1. Cd2 S1 Se1 (P-4m2, No. 115), -1% uniaxial strain along [001]: PET-MAD-S 1.6 (machine-learned potential) mean lattice thermal conductivity at 300 K 9.191 W/(m K), lattice thermal conductivity across the c axis at 300 K 9.190 W/(m K), lattice thermal conductivity along the c axis at 300 K 9.192 W/(m K), mean lattice thermal conductivity at 300 K with a single isotope of each element 9.504 W/(m K)
2. T2-MgAl2C2 (P-3m1, No. 164), -1% uniaxial strain along [11-20]: PET-OMat-S (machine-learned potential) mean lattice thermal conductivity at 300 K 17.71 W/(m K), lattice thermal conductivity across the c axis at 300 K 19.59 W/(m K), lattice thermal conductivity along the c axis at 300 K 13.94 W/(m K), mean lattice thermal conductivity at 300 K with a single isotope of each element 18.22 W/(m K)
3. Ca1 F2 (Fm-3m, No. 225), -3% biaxial strain in the (001) plane: PET-MAD-S 1.6 (machine-learned potential) mean lattice thermal conductivity at 300 K 12.56 W/(m K), lattice thermal conductivity across the c axis at 300 K 12.17 W/(m K), lattice thermal conductivity along the c axis at 300 K 13.34 W/(m K), mean lattice thermal conductivity at 300 K with a single isotope of each element 12.64 W/(m K); vs observed: unstrained Ca1 F2 (Fm-3m): thermal conductivity 10 W/(m K) (295 K), thermal conductivity 9.7 W/(m K) (295 K, two-strip method); unstrained Ca1 F2 (fluorite, Fm-3m): thermal conductivity 9.7 W/(m K) (300 K)
4. wurtzite AlN (P63mc, No. 186): PET-OMat-S (machine-learned potential) mean lattice thermal conductivity at 300 K 269.2 W/(m K), lattice thermal conductivity across the c axis at 300 K 277.9 W/(m K), lattice thermal conductivity along the c axis at 300 K 251.7 W/(m K), mean lattice thermal conductivity at 300 K with a single isotope of each element 269.5 W/(m K); vs observed: thermal conductivity 2.85 W/(cm K) (2H), thermal conductivity 316 W/(m K) (single crystal, 295 K), thermal conductivity 170 W/(m K) (packaging ceramic)
5. CdCl2 (R-3m), at 6 GPa: PBE+D3(BJ) (remark: doubtful) mean lattice thermal conductivity at 300 K 3.978 W/(m K), lattice thermal conductivity along the c axis at 300 K 3.470 W/(m K), mean lattice thermal conductivity at 300 K with a single isotope of each element 4.019 W/(m K)
6. Al2 Ga1 N3 (P-3m1, No. 164): PET-OMat-S+D3(BJ) (machine-learned potential) mean lattice thermal conductivity at 300 K 19.42 W/(m K), lattice thermal conductivity across the c axis at 300 K 20.60 W/(m K), lattice thermal conductivity along the c axis at 300 K 17.05 W/(m K), mean lattice thermal conductivity at 300 K with a single isotope of each element 19.61 W/(m K)
7. Cd1 Mg1 S2 (P3m1, No. 156): PET-MAD-S 1.6+D3(BJ) (machine-learned potential) mean lattice thermal conductivity at 300 K 13.13 W/(m K), lattice thermal conductivity across the c axis at 300 K 14.48 W/(m K), lattice thermal conductivity along the c axis at 300 K 10.41 W/(m K), mean lattice thermal conductivity at 300 K with a single isotope of each element 13.65 W/(m K)
8. low quartz (SiO2), +0.5% biaxial strain in the (0001) plane: PET-OMat-S+D3(BJ) (machine-learned potential) mean lattice thermal conductivity at 300 K 7.671 W/(m K), lattice thermal conductivity across the c axis at 300 K 5.692 W/(m K), lattice thermal conductivity along the c axis at 300 K 11.63 W/(m K), mean lattice thermal conductivity at 300 K with a single isotope of each element 7.690 W/(m K); vs observed: unstrained SiO2 (P3121): thermal conductivity 10.8 W/(m K) (along c, 295 K, beam-offset square-pulsed source thermoreflectance); unstrained SiO2 (quartz, P3121): thermal conductivity 9 W/(m K), thermal conductivity 6.69 W/(m K) (single crystal, in the basal plane, approximate value)